BaLa2PtO5 (P4/mbm): calculated and measured properties

Volume: calculated: r²SCAN 15.76 Å³/atom; r²SCAN+rVV10 15.56 Å³/atom; PBE 16.02 Å³/atom | lab: 15.73 Å³/atom (diffraction)